Simulation summary

At the DFT (PBEsol) level, NaAgO (P-43m) shows a formation energy from the elements of -0.51 eV atom⁻¹.

At the DFT (LDA) level, BaMnSO2 (P4/mmm) (constrained to the SrMnSO2 lattice) (remark: doubtful: the average over energy may be far from the value at the Fermi level itself, and can even change the other way) shows an electronic density of states near the Fermi level (within about 0.4 eV) of 0.402 states/eV per atom.

At the DFT (LDA) level, PdPtCo2O4 (C2/m) (+1% (010) biaxial strain) shows a length of lattice vector a of 11.93 angstrom, a cell length b of 2.760 angstrom, a unit cell dimension c of 4.862 angstrom, a ρ_calc of 10.12 g/cc, an average distance from each atom to its closest neighbor of 1.900 angstrom and a minimum first-shell distance around Co of 1.866 angstrom.

According to MACE-MPA-0 (machine-learned potential), CeS (Fm-3m) has an atomic volume of 23.1 Å³/atom. In the lab, it shows a volume of 24.11 Å³/atom (diffraction).

At the DFT (PBEsol) level, Y2NiAlO6 (R-3) (+2% (0001) biaxial strain) shows a length of lattice vector a of 5.429 angstrom, a unit cell dimension c of 12.28 angstrom, a ρ_calc of 5.715 g/cc, an average distance from each atom to its closest neighbor of 1.978 angstrom, a minimum first-shell distance around Y of 2.243 angstrom and a longest Y–X distance (X = first-shell neighbor) of 2.243 angstrom.

According to DFT (PBE), In2GaAlO6 (R3) has a B_0 of 162 GPa.

At the PBE+D3(BJ) level, Al2TeSe (R3m) shows a minimum optical phonon frequency ω_min at the Γ point (imaginary modes negative) of 54.46 1/cm.

According to DFT (PBE), RuNbO4 (Cmmm) (+2.25% shear deformation between [001] and [010]) has a magnetic moment of 0.17 μB per atom.

At the PET-MAD-S 1.6 (machine-learned potential) level, W2S3Se (P3m1) (remark: doubtful: it includes the strain energy of another functional's geometry) shows a formation energy from the elements of -0.58 eV atom⁻¹.

At the BLYP level, TiTa3Ru4 (Cmmm) shows an electronic density of states near the Fermi level (within about 0.2 eV) of 0.988 states/eV per atom.

At the optB86b-vdW level, C54 titanium disilicide (Fddd) shows an electronic density of states near the Fermi level (within about 0.2 eV) of 0.374 states/eV per atom.

According to DFT (PBE), Na6CS (P-6m2) (on the lattice of Na6CSe) has an electronic density of states near the Fermi level (within about 0.2 eV) of 0.243 states/eV per atom.